Calculated properties

According to PET-MAD-S 1.6 (machine-learned potential), HfSc$_2$In in P4/mmm (remark: doubtful: it relaxed to a cell whose proportions differ from the given one's by over 8%) has a C$_{44}$ of 64.34 GPa, a VRH Poisson's ratio of 0.243, a longitudinal sound velocity v$_l$ (polycrystalline) of 4.060 km s⁻¹, a polycrystalline transverse sound velocity of 2.364 km s⁻¹ and a Debye temperature from elastic wave velocities of 275.6 K.
At the PET-OMAD-S (machine-learned potential) level, AgInTe2 in P-4m2 shows a C$_{44}$ of 20.22 GPa, a VRH Poisson's ratio of 0.337, a longitudinal sound velocity v$_l$ (polycrystalline) of 3.161 km s⁻¹, a polycrystalline transverse sound velocity of 1.568 km s⁻¹ and a Debye temperature from elastic wave velocities of 163.1 K. In the lab, AgInTe2 (I-42d) shows a transverse speed of sound of 1.5 km/s (at room temperature, by ultrasonic pulse-echo, on a polycrystal) and a Debye temperature of 155.9 K (extrapolated to 0 K). In the lab, AgInTe2 (diamond-like, I-42d) shows a longitudinal speed of sound of 3.159 km/s (ceramic, ultrasonic resonance interference).